First-principles data

NaSnP (R3m); DFT (PBEsol) (remark: doubtful); static εr 16.5
TiAgIn (F-43m); DFT (r2SCAN); maximum phonon frequency at Γ (simulation cell) 219.2 1/cm
InMnP (P4/nmm), lattice parameters set to MgMnP values; DFT-LDA (remark: doubtful: it relaxed to a cell whose proportions differ from the given one's by over 8%); D(E) averaged from about 0.2 eV below to about 0.2 eV above EF 1.005 states/eV per atom; largest atomic spin magnetic moment 0.000 Bohr magnetons
AgCu7 (P4/mmm); DFT-LDA (remark: doubtful: it includes the strain energy of another functional's geometry); ΔHf 0.06 eV per atom
Hf2Cr3Pt (R-3m); DFT (r2SCAN); average volume per atom 15.2 Å3/atom
MgLaCuZn (F-43m); SevenNet-l3i5 (machine-learned potential); average volume per atom 21.4 Å3/atom
titanium dioxide(B), uniaxially strained by +1.5% along [001], zero transverse strain; HSE06+BSE; Eb (lowest direct exciton) 0.533 eV; spectral position of the lowest-energy bright exciton 3.995 eV; real part of the complex refractive index at 589 nm with excitonic effects 2.456 [lab value: TiO2 (P42/mnm): exciton binding = 0.004 eV (by wavelength-modulated optical absorption, on a single crystal); unstrained TiO2 (phase not stated): refractive index = 2.9 (at 488 nm, 298 K)]
Mg2ZnCu3 (R-3m); WC; theoretical electronic band gap 0.00 eV
Ca2CdSeO6 (R3), lattice parameters set to Ca2CdTeO6 values; B1WC; theoretical electronic band gap 2.58 eV
CV2 (P-3m1); DFT (PBEsol) (remark: doubtful); Fermi velocity averaged over the Fermi surface 2.107 10⁵ m/s
Sc4TiO8 (C2/m), (010) in-plane biaxial strain of +1.5%; r²SCAN-L; elastic strain energy 3.702 meV/atom; average in-plane stress (tensile positive) 3.859 GPa
FrLuTe2 (P6_3/mmc); DFT (PBEsol); static εr 13.8
HfAuAl (P6_3/mmc), lattice parameters set to NbAuAl values; DFT (r2SCAN); average nearest-neighbor distance 2.688 Å; mean distance between the hafnium site and the 14 closest atoms 2.951 Å
MgSc2O (R-3m); MACE-MPA-0 (machine-learned potential); ΔHf -1.55 eV per atom
MgHfAg4 (Cmmm), under an applied pressure of 6 GPa; WC; D(E) averaged from about 0.2 eV below to about 0.2 eV above EF 0.392 states/eV per atom
NbRuCo2 (P4/mmm); r²SCAN+rVV10; D(E) averaged from about 0.2 eV below to about 0.2 eV above EF 0.929 states/eV per atom; Fermi velocity averaged over the Fermi surface 3.483 10⁵ m/s
In2Al2NP3 (Amm2), (001) in-plane biaxial strain of -1.5%; PBEsol+D3(BJ); elastic strain energy 2.981 meV/atom; average in-plane stress (tensile positive) -1.668 GPa
Pt5Rh (P-62m); DFT (PBEsol); Hill-averaged Poisson ratio 0.385; polycrystalline P-wave velocity 4.344 km/s; transverse acoustic velocity vT in polycrystalline form 1.880 km/s; Debye temperature from elastic constants 257.1 K
In3Ga2AsSb4 (R3m), lattice parameters set to In3Al2AsSb4 values; HISS; theoretical electronic band gap 0.39 eV
Ge (Cmcm); DFT (r2SCAN); average volume per atom 19.3 Å3/atom [lab value: Ge (Fd-3m): volume = 22.63 Å³/atom (298 K, diffraction)]
FeCoSn2Si2 (C2); DFT (r2SCAN); ΔHf 0.21 eV per atom
CdZn3Se3Te (Pmm2); hybrid DFT (HSE06); lowest zone-center optical phonon frequency (negative if imaginary) 47.42 1/cm
La2Ti4PdRh3 (Amm2); DFT (r2SCAN); density 7.293 g/cm3; average nearest-neighbor distance 2.684 Å; lattice parameter a 6.143 Å; lattice constant b 6.145 Å; unit-cell parameter c 10.67 Å; average bond length from Rh to its 5 closest atoms 2.557 Å
TiNb2Sn (Ama2); DFT (r2SCAN); average volume per atom 18.4 Å3/atom
CdCN2 (cadmium cyanamide) (R-3m), +1% biaxial strain parallel to (0001), zero out-of-plane strain; evGW0@r²SCAN; theoretical smallest direct gap 4.019 eV
La2LuAlO6 (P2_1/c), lattice parameters set to La2LuScO6 values; r²SCAN+D3(BJ)-ATM; orientationally averaged electronic relative permittivity εr,∞ 4.336; n∞ (orientational average) 2.082
ZrTaN2 (P-3m1); DFT (PBEsol); D(E) averaged from about 0.2 eV below to about 0.2 eV above EF 0.405 states/eV per atom; Fermi velocity averaged over the Fermi surface 4.953 10⁵ m/s; G_Hill 194.3 GPa; aggregate Young's modulus Y (VRH) 476.2 GPa; single-crystal elastic constant C11 521.1 GPa; single-crystal elastic constant C12 144.0 GPa
V3AgCu (I4mm); DFT (PBEsol); room-temperature resistivity 39.2 μΩ cm
Ni2AuZn (Cmmm); LAK (remark: doubtful: it includes the strain energy of another functional's geometry); ΔHf 0.04 eV per atom
VFe2ScN (P4/mmm); r²SCAN+SOC; magnetic moment 0.22 μ_B/atom
Pt3TeS2Se3 (Cm); vdW-DF-cx; D(E) averaged from about 0.2 eV below to about 0.2 eV above EF 0.165 states/eV per atom
InGa2Al3As6 (P3m1), +4.5% biaxial strain parallel to (0001), zero out-of-plane strain; hybrid DFT (HSE06); lowest zone-center optical phonon frequency (negative if imaginary) 37.31 1/cm